{"compound": "RbBa23Co7O36(NO4)", "space_group": "#6", "method": "r²SCAN+U", "remark": "the magnetic order is undecided", "maximum atomic magnetic moment μ_max [μB]": 2.95, "J_s [T]": 0.05, "energy advantage of parallel spin alignment over the best alternative arrangement [meV per magnetic atom]": -1}
{"compound": "Ti3Fe2Hg2", "space_group": "#139", "method": "r2SCAN meta-GGA", "remark": "the magnetic order is undecided", "maximum atomic magnetic moment μ_max [μB]": 1.95, "J_s [T]": 0.00, "modulus of the electron spin polarization P(E_F) [%]": 0.00}
{"compound": "Fe2Co2BAs2", "space_group": "#87", "method": "r2SCAN meta-GGA", "maximum atomic magnetic moment μ_max [μB]": 2.41, "J_s [T]": 0.00, "modulus of the electron spin polarization P(E_F) [%]": 0.00, "energy advantage of parallel spin alignment over the best alternative arrangement [meV per magnetic atom]": -25}
{"compound": "Ti4Al2Bi", "space_group": "#139", "method": "r2SCAN meta-GGA", "maximum atomic magnetic moment μ_max [μB]": 0.97, "J_s [T]": 0.00, "modulus of the electron spin polarization P(E_F) [%]": 0.00, "energy advantage of parallel spin alignment over the best alternative arrangement [meV per magnetic atom]": -53}
{"compound": "NiTh2O4", "space_group": "#164", "method": "r2SCAN meta-GGA", "remark": "the magnetic order is undecided", "maximum atomic magnetic moment μ_max [μB]": 0.88, "J_s [T]": 0.09, "modulus of the electron spin polarization P(E_F) [%]": 65, "energy advantage of parallel spin alignment over the best alternative arrangement [meV per magnetic atom]": 0.0}
{"compound": "LuNi4", "space_group": "#151", "method": "r2SCAN meta-GGA", "remark": "the magnetic order is undecided", "maximum atomic magnetic moment μ_max [μB]": 0.42, "J_s [T]": 0.21, "modulus of the electron spin polarization P(E_F) [%]": 52, "energy advantage of parallel spin alignment over the best alternative arrangement [meV per magnetic atom]": 2}
{"compound": "NiTi(PO4)2", "space_group": "Pnnm", "method": "r²SCAN+U", "remark": "the magnetic order is undecided", "maximum atomic magnetic moment μ_max [μB]": 1.70, "J_s [T]": 0.00, "energy advantage of parallel spin alignment over the best alternative arrangement [meV per magnetic atom]": -6}
{"compound": "MnCr2N3", "space_group": "#182", "method": "r2SCAN meta-GGA", "maximum atomic magnetic moment μ_max [μB]": 3.44, "J_s [T]": 0.22, "modulus of the electron spin polarization P(E_F) [%]": 100}
{"compound": "PbGd4Se3", "space_group": "#166", "method": "r²SCAN+rVV10", "maximum atomic magnetic moment μ_max [μB]": 7.08, "J_s [T]": 0.00, "modulus of the electron spin polarization P(E_F) [%]": 0.00, "energy advantage of parallel spin alignment over the best alternative arrangement [meV per magnetic atom]": -34}
{"compound": "Os3Te2Se6", "space_group": "#148", "method": "r2SCAN meta-GGA", "remark": "the magnetic order is undecided", "maximum atomic magnetic moment μ_max [μB]": 0.14, "J_s [T]": 0.00, "modulus of the electron spin polarization P(E_F) [%]": 0.00, "energy advantage of parallel spin alignment over the best alternative arrangement [meV per magnetic atom]": 0.0}
{"compound": "CaFeO3", "space_group": "P21/c", "method": "HSE06 hybrid DFT", "maximum atomic magnetic moment μ_max [μB]": 3.85, "J_s [T]": 0.88, "experiment": "ordered moment 3.5 μB (for Fe, the larger of two sites' moments, by neutron diffraction)"}
{"compound": "CsBaTa3Ru8In2Sn5", "space_group": "#25", "method": "r²SCAN+rVV10", "remark": "the magnetic order is undecided", "maximum atomic magnetic moment μ_max [μB]": 0.08}
{"compound": "Y2Mo2O7", "space_group": "#88", "method": "r²SCAN+U+rVV10", "maximum atomic magnetic moment μ_max [μB]": 1.14, "J_s [T]": 0.34, "energy advantage of parallel spin alignment over the best alternative arrangement [meV per magnetic atom]": 9}
{"compound": "copper tetracyanonickelate", "space_group": "#63", "method": "r²SCAN+rVV10", "maximum atomic magnetic moment μ_max [μB]": 0.70, "J_s [T]": 0.00, "energy advantage of parallel spin alignment over the best alternative arrangement [meV per magnetic atom]": -1}
{"compound": "V4Sb7Se17", "space_group": "#1", "method": "r²SCAN+D4", "remark": "the magnetic order is undecided", "maximum atomic magnetic moment μ_max [μB]": 1.79, "J_s [T]": 0.11, "modulus of the electron spin polarization P(E_F) [%]": 73}
{"compound": "Nb4CoGa", "space_group": "#125", "method": "r2SCAN meta-GGA", "remark": "the magnetic order is undecided", "maximum atomic magnetic moment μ_max [μB]": 1.09, "J_s [T]": 0.12, "modulus of the electron spin polarization P(E_F) [%]": 4, "energy advantage of parallel spin alignment over the best alternative arrangement [meV per magnetic atom]": 4}
{"compound": "Sc2RuAl3", "space_group": "#194", "method": "r2SCAN meta-GGA", "remark": "the magnetic order is undecided", "maximum atomic magnetic moment μ_max [μB]": 0.13, "J_s [T]": 0.05, "modulus of the electron spin polarization P(E_F) [%]": 21, "energy advantage of parallel spin alignment over the best alternative arrangement [meV per magnetic atom]": 1}
{"compound": "Gd7HfV7SiO32", "space_group": "Fmm2", "method": "HSE06 hybrid DFT", "remark": "the magnetic order is undecided", "maximum atomic magnetic moment μ_max [μB]": 6.89, "J_s [T]": 0.12, "energy advantage of parallel spin alignment over the best alternative arrangement [meV per magnetic atom]": -1}
{"compound": "Zr7Ni4Pd21", "space_group": "#194", "method": "r2SCAN meta-GGA", "maximum atomic magnetic moment μ_max [μB]": 1.33, "J_s [T]": 0.00, "modulus of the electron spin polarization P(E_F) [%]": 0.00, "energy advantage of parallel spin alignment over the best alternative arrangement [meV per magnetic atom]": -13}
{"compound": "Ni11Ir24Sb", "space_group": "#47", "method": "r2SCAN meta-GGA", "remark": "the magnetic order is undecided", "maximum atomic magnetic moment μ_max [μB]": 0.29, "J_s [T]": 0.03, "modulus of the electron spin polarization P(E_F) [%]": 0.00}
{"compound": "Ba2Pb6La4V5S22", "space_group": "#2", "method": "r²SCAN+rVV10", "maximum atomic magnetic moment μ_max [μB]": 1.56, "J_s [T]": 0.00, "energy advantage of parallel spin alignment over the best alternative arrangement [meV per magnetic atom]": -2}
{"compound": "manganese metasilicate clinopyroxene", "method": "r²SCAN+U", "maximum atomic magnetic moment μ_max [μB]": 4.23, "J_s [T]": 0.00, "energy advantage of parallel spin alignment over the best alternative arrangement [meV per magnetic atom]": -14.7}
{"compound": "Han purple", "space_group": "#139", "method": "HSE06 hybrid DFT", "maximum atomic magnetic moment μ_max [μB]": 0.74, "J_s [T]": 0.00, "energy advantage of parallel spin alignment over the best alternative arrangement [meV per magnetic atom]": -3}
{"compound": "YNi11Si", "space_group": "#12", "method": "r2SCAN meta-GGA", "maximum atomic magnetic moment μ_max [μB]": 0.65, "J_s [T]": 0.39, "modulus of the electron spin polarization P(E_F) [%]": 62, "energy advantage of parallel spin alignment over the best alternative arrangement [meV per magnetic atom]": 20}